Task: estimate the DFT-HSE06 result for a sodium substitutional on barium (site 2 of 2) in Ba2HfSe4 (#11) (25% Na-doped).
Answer: calculated largest spacing between adjacent energy levels near the Fermi level 2.033 eV and calculated HOMO-LUMO energy gap ΔEHL 0.000 eV

Q: What does AM05 give for Au substituting for Ag (11-fold site) in YAg6Al4 (P-6m2) (1 in 18)?
A: The mean density of states in a window of roughly ±0.4 eV centred on EF is 0.343 states/eV per atom.

Task: estimate the PET-OMat-S (machine-learned potential) result for AgBaGaMg (#160).
Answer: elastic stiffness coefficient c44 5.82 GPa, polycrystalline Poisson's ratio ν (Hill average) 0.344, longitudinal acoustic velocity (polycrystalline average) 3.193 km s⁻¹, isotropic aggregate VS 1.557 km s⁻¹ and Debye temperature from elastic wave velocities 169.7 K

Task: estimate the DFT-PBEsol result for the (10-10) surface plane of AgIn (#191) (film thickness 18.1 Å).
Answer: surface energy per unit area 0.61 J/m2

Q: What does DFT-PBEsol give for a tin substitutional on gallium in Cu3Ga2Y (#191) (site fraction 1/12)?
A: The ΔE_sub is 0.69 eV.

Q: What does DFT-HSE06 give for a palladium substitutional on magnesium in wurtzite-derived Mg2N3P (site fraction 1/12)?
A: The ΔE_sub is 4.11 eV.

Q: What does DFT-r2SCAN give for the (100) surface of LaSnSe (I4/mmm) (8.4 Å film)?
A: The mean nearest-neighbour (NN) spacing is 2.943 angstrom, the separation of the film's two opposite outermost atomic planes is 7.206 angstrom and the closest atom–atom distance is 2.871 angstrom.

Q: What does DFT-HSE06 give for the (101) surface plane of CaCu4Zn2 (#139) (film thickness 3.9 Å) (remark: doubtful: it includes the strain energy of another functional's geometry)?
A: The surface energy per unit area is 1.20 J/m2.

Q: What does DFT-HSE06 give for the (11-20) surface plane of Al3BN2P2 (#156) (film thickness 4.9 Å)?
A: The calculated lowest direct bandgap is 2.219 eV.

Task: estimate the HSE12 result for the (101) surface plane of Bi2Fe (#140) (film thickness 4.4 Å).
Answer: mean density of states in a window of roughly ±0.2 eV centred on EF 0.278 states/eV per atom and spin polarization near EF 23.27 %

Q: What does DFT-HSE06 give for the neutral platinum self-interstitial in BiO6PtRa (#149) (27-atom host supercell)?
A: The mean density of states in a window of roughly ±0.4 eV centred on EF is 0.365 states/eV per atom.

Task: estimate the DFT-PBEsol result for As2U (#62).
Answer: volume 20.6 Å³ per atom
In experiments on As2U (P4/nmm), the volume is 21.15 Å³/atom (diffraction).